Within DFT-PBE, NbMn2 [P63/mmc] (-1.5% uniaxial strain along [11-20]) is found to have a c-axis lattice parameter of 7.919 Å, a ρ of 8.563 g/cm3, a mean NN distance of 2.493 Å, a minimum distance from Mn to its nearest neighbors of 2.297 Å, a longest Mn–neighbour distance in the first coordination sphere of 2.473 Å and a ⟨ε⊥⟩ of 0.542 %. Measurements on unstrained NbMn2 (MgZn2 type (C14), P63/mmc) find a = 4.87, c = 7.96 Å.

Within DFT-PBE, Ruddlesden-Popper Sr2HfO4 [I4/mmm] (+2% uniaxial strain along [100]) is found to have a c-axis lattice parameter of 12.76 Å, a ρ of 6.309 g/cm3, a mean NN distance of 2.173 Å, a minimum distance from O to its nearest neighbors of 2.053 Å, a longest O–neighbour distance in the first coordination sphere of 2.099 Å and a ⟨ε⊥⟩ of -0.368 %.

Within rev-vdW-DF2, hexagonal GaN [P6₃/mmc, No. 194] (remark: doubtful) is found to have a c-axis lattice parameter of 7.047 Å.

Within DFT-PBE, tetragonal ordered W₀.₇₅Mo₀.₂₅O₃ [P4, No. 75] (under biaxial strain of -1% in the (001) plane) (remark: doubtful) is found to have a c-axis lattice parameter of 8.164 Å and a minimum distance from W to its nearest neighbors of 1.735 Å.

monoclinic TaSi₃C₄ [Pm, No. 6] was studied in DFT-PBEsol (remark: doubtful), where its c-axis lattice parameter equals 7.454 Å.

Within DFT-PBE, tetragonal TaNb₂Ru₃ [P4/mmm, No. 123] (under biaxial strain of -1.2% in the (100) plane) is found to have a c-axis lattice parameter of 10.14 Å, a ρ of 11.71 g/cm3, a mean NN distance of 2.717 Å, a minimum distance from Ta to its nearest neighbors of 2.689 Å, a longest Ta–neighbour distance in the first coordination sphere of 2.689 Å and an out-of-plane strain ε⊥ for the (100) orientation of 1.336 %.

tetragonal Na₂TaNbO₆ [P4/mmm, No. 123] (-1.5% strain applied along the [100] axis) was studied in DFT-PBEsol, where its c-axis lattice parameter equals 7.909 Å, its ρ equals 5.681 g/cm3, its mean NN distance equals 2.119 Å, its minimum distance from Nb to its nearest neighbors equals 1.943 Å, its longest Nb–neighbour distance in the first coordination sphere equals 1.977 Å and its ⟨ε⊥⟩ equals 0.213 %.

Within DFT-PBE, tetragonal Li₄Cu₂GeSb [P4̄m2, No. 115] (under biaxial strain of +1.2% in the (100) plane) is found to have a c-axis lattice parameter of 6.305 Å, a ρ of 4.885 g/cm3, a mean NN distance of 2.628 Å, a minimum distance from Ge to its nearest neighbors of 2.583 Å, a longest Ge–neighbour distance in the first coordination sphere of 2.619 Å and an out-of-plane strain ε⊥ for the (100) orientation of -0.421 %.

Within DFT-PBE, tetragonal La₂CoAlO₆ [P4/mmm, No. 123] (under biaxial strain of +2% in the (100) plane) is found to have a c-axis lattice parameter of 3.899 Å, a ρ of 6.675 g/cm3, a mean NN distance of 2.068 Å, a minimum distance from Al to its nearest neighbors of 1.906 Å, a longest Al–neighbour distance in the first coordination sphere of 1.950 Å and an out-of-plane strain ε⊥ for the (100) orientation of -1.245 %.

Within DFT-PBEsol, rhombohedral InGa₂AlO₆ [R3, No. 146] (-1.5% strain applied along the [11̄00] axis) is found to have a c-axis lattice parameter of 13.69 Å, a ρ of 6.202 g/cm3, a mean NN distance of 1.929 Å, a minimum distance from In to its nearest neighbors of 2.075 Å, a longest In–neighbour distance in the first coordination sphere of 2.271 Å and a ⟨ε⊥⟩ of 0.490 %.

Within DFT-PBE, rhombohedral ScGaMgO₄ [R3m, No. 160] (under biaxial strain of +3% in the (101̄0) plane) is found to have a c-axis lattice parameter of 26.09 Å, a ρ of 4.020 g/cm3, a mean NN distance of 2.002 Å, a minimum distance from O to its nearest neighbors of 1.918 Å, a longest O–neighbour distance in the first coordination sphere of 2.213 Å and an out-of-plane strain ε⊥ for the (101̄0) orientation of -2.698 %.

tetragonal Na₃NbO₈ [I4̄2m, No. 121] was studied in DFT-PBE (remark: doubtful), where its c-axis lattice parameter equals 8.111 Å.

trigonal ordered WS₀.₂₅Te₁.₇₅ [P3m1, No. 156] was studied in rev-vdW-DF2 (remark: doubtful), where its c-axis lattice parameter equals 27.82 Å.

Within DFT-PBE, tetragonal KLaNb₂O₆ [P4/mmm, No. 123] (under biaxial strain of +0.5% in the (100) plane) is found to have a c-axis lattice parameter of 8.082 Å, a ρ of 5.691 g/cm3, a mean NN distance of 2.187 Å, a minimum distance from O to its nearest neighbors of 2.011 Å, a longest O–neighbour distance in the first coordination sphere of 2.053 Å and an out-of-plane strain ε⊥ for the (100) orientation of -0.304 %.

Within rev-vdW-DF2, hexagonal SbBN₂ [P6̄2m, No. 189] (remark: doubtful) is found to have a c-axis lattice parameter of 5.730 Å.

Ru (under biaxial strain of -1.5% in the (101̄0) plane) was studied in DFT-r2SCAN, where its c-axis lattice parameter equals 4.200 Å, its ρ equals 12.65 g/cm3, its mean NN distance equals 2.612 Å, its minimum distance from Ru to its nearest neighbors equals 2.612 Å, its longest Ru–neighbour distance in the first coordination sphere equals 2.718 Å and its out-of-plane strain ε⊥ for the (101̄0) orientation equals 0.963 %. When unstrained Ru (P63/mmc) is measured, a = 2.706, c = 4.28 Å (powder, 293 K, X-ray diffraction). When unstrained Ru (hcp, P63/mmc) is measured, the density is 12.2 g/cm³ (293 K).

hexagonal FePtSb [P6̄2m, No. 189] (P = 6 GPa) was studied in DFT-PBE, where its c-axis lattice parameter equals 2.973 Å, its ρ equals 12.69 g/cm3, its mean NN distance equals 2.667 Å, its minimum distance from Sb to its nearest neighbors equals 2.621 Å, its longest Sb–neighbour distance in the first coordination sphere equals 2.973 Å and its volume strain εV equals -4.788 %.

Within DFT-PBE, trigonal MgCdSSe [P3m1, No. 156] (under biaxial strain of +2.4% in the (101̄0) plane) is found to have a c-axis lattice parameter of 7.033 Å, a ρ of 3.812 g/cm3, a mean NN distance of 2.569 Å, a minimum distance from Cd to its nearest neighbors of 2.599 Å, a longest Cd–neighbour distance in the first coordination sphere of 2.661 Å and an out-of-plane strain ε⊥ for the (101̄0) orientation of -2.362 %.

Na2PtH4 [I4/mmm] (+1.5% biaxial strain in the (100) plane) was studied in DFT-PBEsol, where its c-axis lattice parameter equals 6.746 Å, its ρ equals 4.443 g/cm3, its mean NN distance equals 1.893 Å, its minimum distance from Pt to its nearest neighbors equals 1.650 Å, its longest Pt–neighbour distance in the first coordination sphere equals 1.650 Å and its out-of-plane strain ε⊥ for the (100) orientation equals -0.629 %. Experimentally, unstrained Na2PtH4 (I4/mmm) has a = 5.274, c = 6.788 Å (powder diffraction).

Within DFT-PBEsol, InF3 [R-3c] is found to have a c-axis lattice parameter of 14.44 Å, a ρ of 4.685 g/cm3 and a mean NN distance of 2.073 Å. Experimentally, InF3 (R-3c) has a = 5.419, c = 14.43 Å (VF3 type) and a density of 4.39 g/cm³ (hexagonal, 298 K).

Within DFT-PBE, tetragonal Ga₂NP [P4̄m2, No. 115] (-1.2% strain applied along the [100] axis) is found to have a c-axis lattice parameter of 5.050 Å, a ρ of 4.817 g/cm3, a mean NN distance of 2.121 Å, a minimum distance from P to its nearest neighbors of 2.304 Å, a longest P–neighbour distance in the first coordination sphere of 2.309 Å and a ⟨ε⊥⟩ of 0.296 %.

I-AuBr (under biaxial strain of -1.5% in the (001) plane) was studied in PBE+D3(BJ) (remark: doubtful), where its c-axis lattice parameter equals 9.248 Å, its mean NN distance equals 2.455 Å, its minimum distance from Au to its nearest neighbors equals 2.455 Å and its longest Au–neighbour distance in the first coordination sphere equals 2.455 Å. In experiments on unstrained AuBr (I41/amd), a = 6.94, c = 9.252 Å (diffraction).

HCl [I4mm] (at 4 GPa) was studied in r2SCAN+D3(BJ), where its c-axis lattice parameter equals 4.814 Å, its ρ equals 2.054 g/cm3, its mean NN distance equals 1.283 Å, its minimum distance from Cl to its nearest neighbors equals 1.283 Å and its longest Cl–neighbour distance in the first coordination sphere equals 1.283 Å. Measurements on HCl (cubic, Fm-3m) at ambient pressure find a density of 1.48 g/cm³ (98.36 K).

tetragonal Sr₂ZrSnO₆ [P4/m, No. 83] (under biaxial strain of -1% in the (110) plane) was studied in DFT-PBEsol, where its c-axis lattice parameter equals 4.115 Å, its ρ equals 5.980 g/cm3, its mean NN distance equals 2.160 Å, its minimum distance from Sn to its nearest neighbors equals 2.032 Å, its longest Sn–neighbour distance in the first coordination sphere equals 2.064 Å and its out-of-plane strain ε⊥ for the (110) orientation equals 0.603 %.